DFT results

| Crystal | Symmetry | observed | Method | Result |
|---|---|---|---|---|
| monoclinic SrH₄O₂Br₂ | C2/m, monoclinic | - | HSE06 hybrid DFT | Hill-averaged shear modulus GH 2.40 GPa; Hill Young's modulus EH 6.66 GPa; νH 0.385; aggregate compressional wave velocity VP 2.308 km/s; speed of sound (shear waves, polycrystal) 0.999 km/s; Debye temperature ΘD from the average sound velocity 120.4 K |
| tetragonal TiNbCN | P4/mmm, tetragonal | TiNbCN (alloy, Fm-3m): Young's modulus = 460 GPa (sound velocity) | PET-OMAD-S (machine-learned potential) | Hill-averaged shear modulus GH 158.6 GPa; Hill Young's modulus EH 400.1 GPa; elastic stiffness constant C11 486.2 GPa; elastic stiffness constant C12 213.9 GPa; elastic stiffness constant C13 132.0 GPa; elastic stiffness constant C33 586.7 GPa |
| ScPtNiSn | F-43m | - | PET-OMat-S (machine-learned potential) | Hill-averaged shear modulus GH 20.25 GPa; Hill Young's modulus EH 57.81 GPa; elastic stiffness constant C11 138.3 GPa; elastic stiffness constant C12 130.5 GPa; elastic stiffness constant C44 50.21 GPa; νH 0.428 |
| monoclinic SrGeAs₂O₈ | C2/m, monoclinic | - | MACE-MPA-0 (machine-learned potential) | Hill-averaged shear modulus GH 41.08 GPa; Hill Young's modulus EH 100.8 GPa; νH 0.227; aggregate compressional wave velocity VP 5.165 km/s; speed of sound (shear waves, polycrystal) 3.070 km/s; Debye temperature ΘD from the average sound velocity 420.9 K |
| Ga3NPAs | Imm2 | - | r2SCAN meta-GGA | Hill-averaged shear modulus GH 61.99 GPa; Hill Young's modulus EH 154.7 GPa; νH 0.248; empirically estimated Vickers hardness 9.361 GPa; aggregate compressional wave velocity VP 5.988 km/s |
| monoclinic ScInAl₂N₄ | C2/m, monoclinic | - | DFT (PBEsol) | Hill-averaged shear modulus GH 144.9 GPa; Hill Young's modulus EH 357.4 GPa; νH 0.233; aggregate compressional wave velocity VP 8.649 km/s; speed of sound (shear waves, polycrystal) 5.105 km/s |
| monoclinic Cu₃In₂ScO₆ | C2/m, monoclinic | - | DFT (PBEsol) | Hill-averaged shear modulus GH 37.73 GPa; Hill Young's modulus EH 103.7 GPa; νH 0.374; aggregate compressional wave velocity VP 5.673 km/s; speed of sound (shear waves, polycrystal) 2.544 km/s |
| monoclinic LiHg₂TlSe₃S | Cm, monoclinic | - | DFT (PBEsol) | Hill-averaged shear modulus GH 12.81 GPa; Hill Young's modulus EH 34.67 GPa; ω_max(Γ) of the simulation cell 377.1 cm-1; ΔH_mix relative to LiHg₂TlS₄ (I4̄2m) and LiHg₂TlSe₄ (I4̄2m) 0.687 meV per atom; νH 0.353; aggregate compressional wave velocity VP 2.878 km/s |